Simulation summary

tetragonal SnZrO3 in P4mm, tetragonal (-0.5% uniaxial strain along [110]) was studied in DFT (r2SCAN) (remark: doubtful), where its average distance from each atom to its closest neighbor equals 2.096 Å.
Mn2SiGe in P21 (-1.6% biaxial strain in the (001) plane) was studied in DFT-PBEsol, where its magnetic moment equals 0.48 Bohr magnetons per atom. Measurements on unstrained MnSi0.5Ge0.5 (alloy, B20 cubic chiral, P213) find a saturation moment per atom of 0.5 μB (high-field magnetization).